Computed values

- LiLa<sub>2</sub>RuO<sub>6</sub> (space group P2<sub>1</sub>/c, monoclinic), biaxially strained by +2.4% in the (001) plane: r²SCAN+rVV10 largest spin moment on one atom 2.023 μB, median energy of the optical transitions 6.579 eV [measured: unstrained LiLa2RuO6 (P21/c): ordered moment = 2.2 μB (powder, for Ru, neutron diffraction)]
- cubic cesium manganese chloride: r2SCAN largest spin moment on one atom 4.352 μB
- BaYb<sub>2</sub>NiO<sub>5</sub> (space group Immm, orthorhombic), uniaxial ε_[001] = +1.5%, ε<sub>⊥</sub> = 0: HLE17 (remark: 4f moments left out) largest spin moment on one atom 1.575 μB
- NiGaSi2O6 (space group R3), R3 order with 23% unlike pairs: r2SCAN largest spin moment on one atom 1.629 μB
- Na<sub>2</sub>MnF<sub>6</sub> (space group P-31m, trigonal), ferromagnetic (11-20) sheets with alternating magnetization: HSE06 largest spin moment on one atom 2.662 μB, energy relative to the ferromagnetic start -0.02 meV per Mn atom
- Rb<sub>4</sub>MoS<sub>4</sub> (space group P-43m, cubic), +2.4% shear, axes [110] and [001]: HSE06@PBE largest spin moment on one atom 1.348 μB
- Mo2VS4Se2 (space group P3m1): HSE06+D3(BJ) largest spin moment on one atom 1.234 μB
- manganese carbodiimide (space group P-6m2, hexagonal): HSEsol largest spin moment on one atom 4.496 μB
- CrSiO3 (space group Pmma): PBEsol+SOC (remark: not the ground state) largest spin moment on one atom 3.580 μB, largest orbital moment on one atom, in size 0.014 μB
- Rb<sub>2</sub>VF<sub>4</sub> (space group I4/mmm, tetragonal), uud state: HSE06 largest spin moment on one atom 2.703 μB, energy relative to the parallel start -16.10 meV per V atom
- Mn2CoAl (space group F-43m), +1.5% biaxial strain in the (110) plane, other dimensions held: PBEsol (remark: doubtful) largest spin moment on one atom 2.532 μB, energy relative to the unstrained cell 6.693 meV/atom, mean in-plane stress, positive in tension 6.263 GPa
- CaMn<sub>2</sub>O<sub>5</sub> (space group Pmmn, orthorhombic): r2SCAN largest spin moment on one atom 2.689 μB
- SrCaFeGeO<sub>6</sub> (space group I-4m2, tetragonal): HSE06 largest spin moment on one atom 3.669 μB
- Ga2CrTeO8 (space group Cmmm, no. 65), biaxial ε∥ = +2.4%, (001) plane: PBEsol+U largest spin moment on one atom 2.073 μB
- Sr3ZrTiRuO9 (space group Amm2): HISS largest spin moment on one atom 1.374 μB
- NpSO<sub>5</sub>, sheet, isotropic in-plane strain of +3.6%: PBEsol+U largest spin moment on one atom 0.784 μB
- Ba2LaRuO6 (space group R-3): optPBE-vdW largest spin moment on one atom 1.977 μB [measured: Ba2LaRuO6 (P-1): ordered moment = 1.96 μB (powder, for Ru, neutron diffraction)]
- Rb<sub>3</sub>MnO<sub>4</sub> (space group I-42m, tetragonal): r2SCAN largest spin moment on one atom 1.699 μB
- SrV<sub>2</sub>MoO<sub>8</sub> (space group C2/m, monoclinic), biaxially strained by -1.5% in the (010) plane: r2SCAN largest spin moment on one atom 1.377 μB, energy relative to the unstrained cell 2.370 meV/atom, mean in-plane stress, positive in tension -1.561 GPa
- TiVO<sub>4</sub> (space group Pmc2<sub>1</sub>, orthorhombic): r²SCAN-L largest spin moment on one atom 0.998 μB
- titanium trichloride, sheet: HSEsol largest spin moment on one atom 0.919 μB
- Co<sub>2</sub>Pt<sub>2</sub>NiAl<sub>5</sub> (space group Amm2, orthorhombic), +2.4% uniaxial deformation along [010]: r2SCAN (remark: doubtful) largest spin moment on one atom 0.988 μB
- SrRuTeO<sub>6</sub> (space group P-31c, trigonal): PBEsol largest spin moment on one atom 1.448 μB, energy relative to the P312 order -0.016 meV/atom
- Gd2CuO4 (space group I4/mmm), at 4 GPa: HSE06 largest spin moment on one atom 6.840 μB